Al2 Co3 Ge1 (space group Cmmm, no. 65)
functional: DFT (PBEsol)
volume per atom: 11 Å3/atom

tin disulfide (SnS2) (space group Pnnm, no. 58), using the PbS2 cell parameters
functional: DFT (r2SCAN)
remark: without LO-TO splitting
highest Γ-point phonon frequency: 463 cm⁻¹
experimental value: unstrained SnS2 (P-3m1): highest zone-centre phonon 339 cm⁻¹ (single crystal, room-temperature far-infrared reflectivity)

ordered Sc0.25In0.25Al0.5N (space group P2/m, no. 10)
functional: DFT (r2SCAN)
shortest center-to-vertex distance in the Al coordination polyhedron: 2.069 Å
longest Al bond length in the first coordination shell: 2.110 Å

Ta3Mn (space group P4/mmm)
functional: PET-OMat-S (machine-learned potential)
remark: without LO-TO splitting
highest Γ-point phonon frequency: 252 cm⁻¹

Ga3 Mg2 Si1 Y6 (space group I4mm, no. 107), (001) plane strained biaxially by -2.4%, remaining dimensions unchanged
functional: DFT (r2SCAN)
density of states within about 0.4 eV of the Fermi energy: 0.559 states/eV per atom
E_strain: 12.20 meV atom⁻¹
average in-plane stress (tensile positive): -3.533 GPa

Ca1 Mg1 O8 S2 (space group R-3, no. 148)
functional: DFT (PBEsol)
volume per atom: 11 Å3/atom

cesium peroxide (CsO) (space group Cmce, no. 64), +0.75% uniaxial deformation along [010]
functional: DFT (LDA)
E_strain: 0.102 meV atom⁻¹
σ_uniaxial (tensile > 0): 0.259 GPa

Ba1 Bi1 O6 Sb1 (space group P312, no. 149)
functional: r2SCAN+D3(BJ)-ATM
remark: without LO-TO splitting
highest Γ-point phonon frequency: 643 cm⁻¹